First-principles data

Calculations on tetragonal HfNiPtZn (I-4m2, #119) with hybrid DFT (HSE06) (remark: doubtful: it includes the strain energy of another functional's geometry) yield an energy of formation of -0.74 eV per atom.
With DFT (r2SCAN), we obtain for orthorhombic C<sub>2</sub>Hf<sub>5</sub>P<sub>2</sub>Zr (Amm2, #38) a mean distance from Hf to its 2 nearest neighbours of 2.285 Å.
With DFT-LDA, we obtain for trigonal CMo<sub>2</sub>Pt (P-3m1, #164) a density of states within about 0.2 eV of the Fermi level of 0.748 states/eV per atom and a mean Fermi velocity of 4.220 10⁵ m/s.
Calculations on Ti<sub>V</sub> (9-fold site) in tetragonal AlV<sub>3</sub> (P4/mmm, #123) (1 in every 24 substituted) with hybrid DFT (HSE06) yield a substitution energy of -0.09 eV.
With r2SCAN+D3(BJ)-ATM, we obtain for the (110) face of tetragonal MgPd<sub>2</sub>Sc<sub>3</sub> (P4/mmm, #123) (9.5 Å thick) a work function of 3.64 eV.
With HSEsol, we obtain for the (110) face of cubic IrRhSnZn (F-43m, #216) (6.6 Å thick) a theoretical band gap of 0.00 eV.
With DFT (PBEsol), we obtain for triclinic HgS<sub>2</sub>Sn (P-1, #2) a volume of 23.2 Å³ per atom.
Calculations on Hf4CN3 (C2/m) with r2SCAN+SOC yield a density of states within about 0.4 eV of the Fermi level of 0.255 states/eV per atom.
Calculations on an isolated sheet of monoclinic MoS<sub>6</sub>Te<sub>4</sub>W<sub>4</sub> (Cm, #8) (thickness 1 layer) with rVV10 (remark: doubtful) yield an ionization potential of 4.98 eV.
With hybrid DFT (HSE06), we obtain for Vac<sub>La</sub><sup>0</sup> in cubic Fe<sub>2</sub>La (Fd-3m, #227) (24-site supercell, μ_Fe at the Fe-rich limit) (remark: doubtful: it includes the strain energy of another functional's geometry) a defect formation energy of 1.18 eV.
With RS-DDH, we obtain for Na<sub>Mo</sub> in wolframite-type MgMoO<sub>4</sub> (1 in every 4 substituted) a theoretical widest gap near the Fermi level of 3.222 eV, a theoretical gap between filled and empty levels of 3.222 eV, a net spin moment of the cell of 5 μB and a largest spin moment on one atom of 0.868 μB. Experiment gives undoped MgMoO4 (C2/m) a band gap of 4.97 eV (single crystal, optical absorption edge).
Calculations on the (100) surface of DyRuAsO (P4/nmm) (4.0 Å film) with PBEsol+DMFT yield a largest lasting moment of a d shell in the paramagnet of 0.167 μB and a largest instantaneous moment of a d shell of 1.512 μB.
Calculations on trigonal AsCd<sub>6</sub>S<sub>2</sub>Se<sub>5</sub>Zn<sub>2</sub> (P3m1, #156) (far configuration) with DFT (r2SCAN) yield a lattice constant a of 8.300 Å, a lattice constant c of 14.10 Å and a shortest distance between the two As atoms of 6.012 Å.
With SG4, we obtain for the (001) surface of Pd4Ag3 (I4/mmm) (14.0 Å film) a theoretical band gap of 0.00 eV.
With DFT (r2SCAN), we obtain for tetragonal ordered CdS<sub>0.2</sub>Te<sub>0.8</sub> (I-4m2, #119) a lattice constant a of 4.554 Å and a lattice constant c of 31.87 Å.
With rev-vdW-DF2, we obtain for TiPtSe3Te (Cm) a density of states within about 0.4 eV of the Fermi level of 0.511 states/eV per atom.
Calculations on the (11-20) surface of InAl2PSb2 (P3m1) (6.4 Å film) with r2SCAN+SOC (remark: doubtful: it includes the strain energy of another functional's geometry) yield a surface energy of 0.55 J/m².
With WC, we obtain for Mg<sub>Rh</sub><sup>0</sup> in monoclinic Mg<sub>6</sub>PtRh (C2/m, #12) (32-atom supercell) a density of states within about 0.4 eV of the Fermi level of 0.351 states/eV per atom.
Calculations on monoclinic Bi<sub>3</sub>GaS<sub>3</sub>SeTe<sub>2</sub> (Pm, #6) with r2SCAN+rVV10 (remark: doubtful) yield a hole mass (harmonic mean over directions) of 0.717 m_e.
With DFT (PBEsol), we obtain for orthorhombic Ag<sub>3</sub>Al<sub>2</sub>Au (Amm2, #38) a density of 9.940 g/cm³, a mean distance to the nearest neighbour of 2.694 Å, a lattice constant a of 4.622 Å, a lattice constant b of 4.617 Å, a lattice constant c of 8.994 Å and a mean distance from Au to its 14 nearest neighbours of 2.943 Å.
Calculations on the (11-20) surface of Pt2PdGe4 (R-3m) (9.9 Å film) with SevenNet-0 (machine-learned potential) yield a surface energy of 0.59 J/m².
Calculations on Br<sub>O</sub> (next to 1 Te) in γ-O<sub>2</sub>Te (1 in every 16 substituted) with hybrid DFT (HSE06) (remark: doubtful: two programs disagree under PBEsol) yield a theoretical widest gap near the Fermi level of 1.587 eV. In experiments on undoped O2Te (α, P41212), the optical gap is 3.75 eV.
Calculations on a thin (110)-oriented layer of Cu<sub>2</sub>HfIn (thickness ≈ 9 Å, Co substituted for the outermost Cu) with DFT (r2SCAN) yield a density of states within about 0.2 eV of the Fermi level of 0.719 states/eV per atom and a spin polarisation near the Fermi level of -37.71 %.
With r2SCAN+rVV10, we obtain for monoclinic AsS<sub>2</sub> (P2<sub>1</sub>, #4) a lattice constant a of 7.160 Å, a lattice constant b of 10.02 Å, a lattice constant c of 7.919 Å and a β of the conventional cell of 106.2 °. In experiments on it, a = 7.916, b = 9.937, c = 7.118 Å (on the paper's own axes).